We ran r²SCAN+D3(BJ) on triclinic C4H5N3O2 in P1 (at p = 4 GPa) and found that its volume is 7.9 Å³ per atom. In the lab, C4H5N3O2 (P1) at ambient pressure shows a volume of 9.69 Å³/atom (105 K, diffraction).